Calculated properties

* Na₂LiRhH₄ in Cmcm, No. 63: r²SCAN calculated minimum direct band gap 0.97 eV, calculated band gap in the presence of spin-orbit coupling 0.90 eV
* Be15FeS16 in I-43m: r²SCAN (remark: the magnetic order is undecided) magnetization M 0.12 Bohr magnetons per atom
* Sc₈TcSi₇O₂₈ in Cm, No. 8: r²SCAN0 calculated band gap Eg 3.49 eV
* In₂BiAs in I4̄2d, No. 122: r²SCAN+rVV10 mean atomic volume 32.6 Å^3/atom
* thortveitite-type Mn₂V₂O₇(110) surface: r²SCAN+U valence band maximum below the vacuum level 6.20 eV; vs measured: Mn2V2O7 (phase not stated): ionisation energy 5.5 eV (film, n-type, undoped, UPS)
* SrLaAl3O7 in Cmm2: r²SCAN formation energy -3.46 eV/atom
* IrSb₂C₃O₃F₁₃ in P1̄, No. 2: r²SCAN+rVV10 mean atomic volume 15.0 Å^3/atom; vs measured: volume 15.82 Å³/atom (103 K, diffraction)
* Cs6SeI4 in R-3c: HSE calculated minimum direct band gap 2.77 eV
* LaMg₂Pd in Cmcm, No. 63: r²SCAN density 5.13 g cm⁻³, signed distance to the hull of all other phases (positive above) -29 meV per atom, cohesive energy 3.40 eV/atom, electronic density of states at the Fermi level N(EF) 0.52 per eV per atom
* CrTiNbO₆ in Pc, No. 7: r²SCAN+U+rVV10 formation energy -2.93 eV/atom
* BiGaTeO6 in P-31c: r²SCAN+rVV10 modulus of elasticity in shear 70 GPa, Young's modulus E 183 GPa
* Ba8CrNb7O28 in Cm: r²SCAN bulk elastic modulus 50 GPa
* W₅CoB₁₈ in P3m1, No. 156, dilute solid solution of cobalt: r²SCAN impurity solution enthalpy 1.79 eV, dopant solution enthalpy ΔH_sol at the solid solubility limit 2.37 eV, volume change per dopant atom -1.5 Å3
* Cu12VAs3S16 in R3c: an optimally tuned hybrid (PBE-based, with a spin-orbit correction) calculated lowest direct band gap minus fundamental band gap from the optimally tuned hybrid 0.00 eV
* KMgBi(100) surface in P4/nmm, No. 129: r²SCAN Ead (intact H₂, r2SCAN) -0.07 eV
* Hg8Cd3TiTe12 in P1: r²SCAN+rVV10 magnetization M 0.00 Bohr magnetons per atom
* MoB₃(101̄1) surface in R3̄m, No. 166: r²SCAN surface formation energy 2.77 J m-2
* Ba₄SrSn₁₁O₁₆ in Pm, No. 6: r²SCANh formation energy -1.92 eV/atom
* Y₁₈AgCu₅Si₆S₄₂ in R3, No. 146: r²SCANh formation energy -1.80 eV/atom
* eta-Fe₅Si₃(101̄2) surface: r²SCAN electron work function 4.69 eV
* Cr11Ru4 in P42/mnm: r²SCAN mean atomic volume 12.7 Å^3/atom
* NiGa₂Te₄ in P3̄m1, No. 164: r²SCAN+rVV10 energy per unit area required to peel a layer from the bulk 16.6 meV Å⁻², exfoliation energy per unit area without the van der Waals term 3.23 meV Å⁻²
* BiInO3 in Pna21: the study of doping limits (r²SCAN, against HSE06's band edges) E_CBM − E_pin for n-type doping 1.35 eV, p-type doping limit above the VBM 1.06 eV
* LaSbS₃ in Pnma, No. 62: r²SCAN mean atomic volume 23.8 Å^3/atom